Compound & Space group & Case & Method & Remark & Result & experiment \\
\hline
WTiS4 & Cm & - & rev-vdW-DF2 & - & mean atomic volume 18 Å^3/atom & - \\
zincblende ZnS & - & - & TM & - & mean atomic volume 19 Å^3/atom & volume = 19.84 Å³/atom (diffraction) \\
IrAgCoCu intermetallic & #156 & - & LDA & - & N(E) within ~0.2 eV of EF 1.039 states/eV per atom; mean Fermi speed 2.925 10⁵ m/s; near-EF spin polarization -13.22 %; largest local spin magnetic moment μ_spin 1.491 μB & - \\
SbOBr & P4/nmm & +1.5% biaxial strain in the (001) plane & r2SCAN+rVV10 & - & mean atomic volume 20 Å^3/atom & - \\
Pb3Hg2SSe4 & R3m & - & r²SCAN & - & formation energy -0.4 eV per atom & - \\
Sr₂Ti₂Sb₂OF₂ & #139 & -1% biaxial strain in the (001) plane & GGA-PBEsol & - & N(E) within ~0.2 eV of EF 0.393 states/eV per atom; strain energy per atom 2.144 meV per atom; avg. in-plane stress (+ = tension) -1.666 GPa & - \\
CoNi2Cu3Al6 & Pm & - & MACE-MPA-0 (machine-learned potential) & - & mean atomic volume 12 Å^3/atom & - \\
BaZnPb₂ intermetallic & #139 & +1% uniaxial strain along [110] & SOGGA11 & - & N(E) within ~0.2 eV of EF 0.489 states/eV per atom; strain energy per atom 0.136 meV per atom; σ (uniaxial, tension positive) 0.354 GPa & - \\
C₂H₆Se₆ & #14 & - & vdW-DF3-opt2 & doubtful & hole effective mass mh* harmonically averaged over directions 3.767 mₑ & - \\
TaCr₅ intermetallic & #65 & - & r²SCAN & - & mean atomic volume 12 Å^3/atom & - \\
MnFe₈Pd₂Ni intermetallic & #25 & +1.2% uniaxial strain along [001] & GGA-PBEsol & doubtful & magnetization M 1.3 μ_B/atom & - \\
Ti₃Si₂GeN₈ & #8 & at 10 GPa & GGA-PBEsol & - & calculated band gap Eg 0.9 eV & - \\
CaB₂S₄ & #87 & - & PET-MAD-S 1.6 (machine-learned potential) & - & formation energy -1.1 eV per atom & - \\
TiWNiAl₅ intermetallic & #3 & +3% uniaxial strain along [010] & GGA-PBEsol & - & mean atomic volume 15 Å^3/atom & - \\
Co₄PtSi₅ (cobalt platinum silicide) & #83 & - & SevenNet-l3i5 (machine-learned potential) & without LO-TO splitting & highest Γ-point phonon frequency 421 cm-1 & - \\
BaCaMnO₄ (barium calcium manganese oxide) & #42 & - & GGA-PBEsol & doubtful: it relaxed to a cell whose proportions differ from the given one's by over 8% & magnetization M 0.0 μ_B/atom & - \\